Calculations on Al5AsSb4 (space group Imm2) with PET-OMAD-S+D3(BJ) (machine-learned potential) yield a shear modulus (VRH average) of 29.31 GPa, a Hill-averaged Young's modulus of 75.09 GPa, a ν_VRH of 0.281, an estimated Vickers hardness (empirical correlation) of 4.425 GPa, a speed of sound (longitudinal, polycrystalline) of 4.729 km/s and a shear sound speed (polycrystalline) of 2.610 km/s. With HSE06, we obtain for Ta₂TiC₂ (space group Immm) (lattice parameters set to HfTa₂C₂ values) (remark: without LO-TO splitting) a highest optical phonon frequency at Γ of 643 cm-1. With PET-OMat-S+D3(BJ) (machine-learned potential), we obtain for Sn₂ZrS₅Se (space group P3m1) a lowest Γ-point phonon frequency excluding acoustic modes (imaginary reported as negative) of 23.50 cm-1. Calculations on Ge2BiSbSe5 (space group Cm) (+1% uniaxial strain along [100], other dimensions held) with r2SCAN yield a mean nearest-neighbor separation of 2.609 Å, a smallest first-neighbour distance of selenium of 2.487 Å and a maximum first-shell bond length around selenium of 3.475 Å. With PET-OMAD-S (machine-learned potential), we obtain for Co3NiSi8 (space group Pm-3m) an atomic volume of 12.6 Å3/atom. Calculations on chalcopyrite GaCuSe₂ with r2SCAN+D3(BJ)-ATM yield an atomic volume of 21.5 Å3/atom. Experimentally, it has a volume of 21.76 Å³/atom (293 K, diffraction). Calculations on Bi₂CoO₆ (space group P3̄1m) with r2SCAN+rVV10 yield a ΔEf of -0.92 eV atom⁻¹. Calculations on CdSiF₆ (space group R3̄) with LDA (remark: doubtful: it includes the strain energy of another functional's geometry) yield a ΔEf of -3.03 eV atom⁻¹. Calculations on AlCuAg (space group Cc) with PBEsol (remark: without LO-TO splitting) yield a highest optical phonon frequency at Γ of 310 cm-1. With r2SCAN, we obtain for RbGeSbBr₆ (space group P312) (+2% [0001] uniaxial strain) a lowest Γ-point phonon frequency excluding acoustic modes (imaginary reported as negative) of -61.79 cm-1, a mean high-frequency relative permittivity of 3.757, a mean long-wavelength refractive index of 1.938 and a double refraction (ne − no) of -0.307. Calculations on ZnCaOS (space group P6₃mc) with r2SCAN yield a lattice thermal conductivity (κxx + κyy + κzz)/3 at 300 K of 6.951 W/m-K, a 300 K lattice thermal conductivity (LTC) transverse to the c axis of 7.680 W/m-K, a lattice thermal conductivity κL along c at 300 K of 5.493 W/m-K and a directionally averaged lattice thermal conductivity at 300 K without isotope scattering of 7.106 W/m-K. With r2SCAN, we obtain for ordered Cd₀.₂Zn₀.₈Se₀.₈Te₀.₂ (space group R3m) (P = 1.5 GPa) a relative volume variation of -2.445 %.